[r2SCAN+rVV10] Sc4GaSeS2 in P2/m: volume = 19 Å³/atom
[PBEsol] Pb2CaBa3O8 in No. 164 (remark: doubtful: two programs disagree under PBEsol; without LO-TO splitting): highest zone-center phonon frequency = 685 cm-1
[revTPSS] PdHfZr2Si4 in No. 6: calculated band gap = 0.0 eV
[PET-OMat-S (machine-learned potential)] Al2Zn3S5Se in No. 146: volume = 22 Å³/atom
[PBEsol] ZrCuAl in P-62m: density = 6.212 g/cm³, mean distance to the nearest neighbour = 2.584 Å, lattice constant a = 6.543 Å, lattice constant c = 3.931 Å, mean distance from the Cu site to its 9 nearest neighbours = 2.662 Å
[DD-r2SCANH] BN in P-6m2, +2% uniaxial strain along [1-100]: calculated band gap = 6.5 eV; vs measured: unstrained BN (P-6m2): optical gap 6.04 eV (deep-UV cryogenic micro-photoluminescence of the exciton)
[r2SCAN] TiNbO4 in I-4m2: density of states within about 0.2 eV of the Fermi level = 0.425 states/eV per atom, spin polarisation near the Fermi level = 78.52 %, largest spin moment on one atom = 0.506 μB
[rMS-RPBEl] Cu2Ge in No. 225: density of states within about 0.2 eV of the Fermi level = 0.374 states/eV per atom, mean Fermi velocity = 10.59 10⁵ m/s
[sX-LDA] Al2MgCaO5 in No. 8: calculated smallest direct gap = 4.458 eV, median energy of the optical transitions = 11.86 eV
[SevenNet-0 (machine-learned potential)] Ti4FeNi3 in P4/mmm: bulk modulus = 182 GPa
[HSE06] ZrRhAl5 in P4/mmm: calculated band gap = 0.0 eV
[PBEsol+DMFT] NbRh2Zn in Fm-3m: largest lasting moment of a d shell in the paramagnet = 0.108 μB, largest instantaneous moment of a d shell = 1.699 μB, mass enhancement of the quasiparticles = 1.140
[LDA] Pt2CoAl2 in I4/mmm: net magnetic moment = 0.3 μB/atom
[r2SCAN] InMoMg2O6 in No. 146, +2% biaxial strain in the (0001) plane: net magnetic moment = 0.1 μB/atom
[SevenNet-l3i5 (machine-learned potential)] MgCdZn4Se6 in P3m1: elastic constant C44 = 14.84 GPa, Poisson's ratio (Hill average) = 0.344, longitudinal speed of sound in a polycrystal = 3.930 km/s, transverse speed of sound in a polycrystal = 1.916 km/s, elastic Debye temperature = 218.5 K
[HSE06] BiMgKCl6 in No. 149, at 3 GPa: onset of strong absorption (10 per μm) = 5.110 eV, reflectance at 589 nm = 9.134 %, refractive index at 589 nm = 1.866, extinction coefficient at 589 nm = 0.000, refractive index at 193 nm = 2.466, extinction coefficient at 193 nm = 0.532
[PET-MAD-S 1.6 (machine-learned potential)] TaP in No. 63: volume = 15 Å³/atom
[PET-OMat-S (machine-learned potential)] Mn4SSe3 in No. 38 (remark: not the ground state): shear modulus (Hill average) = 19.66 GPa, Young's modulus (Hill average) = 51.67 GPa, Poisson's ratio (Hill average) = 0.314, longitudinal speed of sound in a polycrystal = 4.243 km/s, transverse speed of sound in a polycrystal = 2.208 km/s, elastic Debye temperature = 251.1 K
[HSE06+D3] AlAsSiS in No. 156, +1% biaxial strain in the (0001) plane: calculated band gap = 1.9 eV
[HSE06] Ni2La2O5 in No. 15: net magnetic moment = 0.2 μB/atom
[PET-OMat-S (machine-learned potential)] Ag7In in Fm-3m: longitudinal speed of sound in a polycrystal = 3.389 km/s, transverse speed of sound in a polycrystal = 1.472 km/s, elastic Debye temperature = 187.5 K
[WC] NiFeCaSi2 in No. 119, -1% biaxial strain in the (001) plane (remark: doubtful: the average over energy may be far from the value at the Fermi level itself, and can even change the other way): density of states within about 0.2 eV of the Fermi level = 0.465 states/eV per atom
[BEEF-vdW] M'-TaYO4 in No. 13, +1.2% shear strain between [100] and [010]: calculated band gap = 4.1 eV; vs measured: TaYO4 (P2/c): optical gap 5.1 eV (at an unstated temperature, from absorption and luminescence, on a powder)
[PBEsol] SnPTe3 in No. 6, Pm order with 67% unlike pairs (remark: doubtful): energy relative to the P21/m order = 20.13 meV/atom